Simulation summary

formula & symmetry & case & theory & volume per atom [Å3/atom] & observed \\
\hline
Mn0.75Zr0.25Pt3 & Pm-3m & random alloy & r²SCAN & 15.3 & - \\
MgCd₃Te₄ & P4̄3m & - & r²SCAN+rVV10 & 34.3 & - \\
Lu₀.₂In₁.₈Si₂O₇ & C2/m & random alloy & r²SCAN & 12.0 & - \\
Pb₀.₇₃₃Ag₀.₂₆₇Te & Fm3̄m & random alloy & r²SCAN+rVV10 & 31.4 & - \\
LaCuSb₂ & P4/nmm & - & r²SCAN+rVV10 & 24.7 & - \\
Gd1.833Y1.167GaO6 & Cmc21 & random alloy & r²SCAN & 13.6 & - \\
EuNbO₃ & Imma & - & r²SCAN & 13.0 & volume = 12.92 Å³/atom (90 K, diffraction) \\
GdTi₀.₈₇₅Al₀.₁₂₅O₃ & Pnma & random alloy & r²SCAN+U & 11.7 & - \\